Simulation summary

At the MACE-MPA-0 (machine-learned potential) level, Pd3ZrGe2Si2 (No. 6) (remark: doubtful: it relaxed to a cell whose proportions differ from the given one's by over 8%) shows a volume of 16.6 Å³/atom.
At the DFT (PBEsol) level, AgPt6Sc (No. 123) (-0.8% (001) biaxial strain) shows a volume of 15.3 Å³/atom.
At the DFT (r2SCAN) level, Co5USi3 (No. 123) (remark: doubtful: it relaxed to a cell whose proportions differ from the given one's by over 8%) shows a volume of 13.0 Å³/atom.
At the r2SCAN+D3(BJ) level, C3H9ClSn (No. 11) shows a volume of 11.6 Å³/atom.
According to PET-OMAD-S (machine-learned potential), Pt2In3 (P-3m1) (-3% uniaxial strain along [0001]) has a volume of 19.6 Å³/atom.
At the DFT (r2SCAN) level, InHf5 (No. 65) shows a volume of 21.9 Å³/atom.
When TaB2 (P6/mmm) is measured, the volume is 8.98 Å³/atom (diffraction). At the optB88-vdW level, AlB2-type TaB2 (P6/mmm) shows a volume of 9.3 Å³/atom.
According to r2SCAN+rVV10, Pt5Pd3Cr2 (No. 6) (ferromagnetic (001) sheets with alternating magnetization) has a volume of 14.7 Å³/atom.
According to hybrid DFT (HSE06), Mo2Ru2Nb3 (No. 166) has a volume of 15.7 Å³/atom.
According to hybrid DFT (HSE06), Zn6STe5 (No. 156) (+3% (10-10) biaxial strain) has a volume of 28.5 Å³/atom.
According to rev-vdW-DF2, AgAuNiIn (P3m1) has a volume of 17.0 Å³/atom.
When unstrained Co2Zr (Fd-3m) is measured, the volume is 13.89 Å³/atom (diffraction). At the DFT (PBEsol) level, cubic Laves phase Co2Zr (+0.5% (001) biaxial strain) shows a volume of 13.2 Å³/atom.